Simulation summary

revPBE+D3 gives EuCd2P2 (P-3m1) a lattice constant a of 4.274 angstrom and a c-axis length of 6.899 angstrom. Measurements on EuCd2P2 (P-3m1) find a = 4.325, c = 7.177 Å (trigonal CaAl2Si2-type, 298 K, XRD).

r²SCAN+D4 predicts that BaSm2ZnO5 (Pnma) has a static k value of 21. Experiment gives BaSm2ZnO5 (Pnma) a static permittivity of 18.5 (ceramic, microwave frequency (GHz)).

MS2 predicts that rutile CrO2 has a spin moment per Cr atom of 1.75 Bohr magnetons.

B3LYP predicts that orthorhombic LiBH4 has a calculated band gap E_g of 8.8 eV.

vdW-DF3-opt2 predicts that D022 VNi3 (I4/mmm) has a mean atomic volume of 11 Å^3/atom. Experiment gives VNi3 (I4/mmm) a volume of 11.31 Å³/atom (diffraction).

revPBE gives ScNi2 (Fd-3m) a spin moment per Sc atom of 0.00 Bohr magnetons and a spin moment per Ni atom of 0.00 Bohr magnetons.

PBE gives zircon-type TbPO4 (remark: of the electrons alone, at long wavelengths) a refr. index of 1.82 and an optical anisotropy Δn of 0.117. Experimentally, it has a refractive index of 1.677 (at 589 nm, in the basal plane).

r2SCAN gives alpha-BaZn2As2 (Pnma) a mean atomic volume of 23 Å^3/atom. As measured, BaZn2As2 (Pnma) has a volume of 23.19 Å³/atom (diffraction).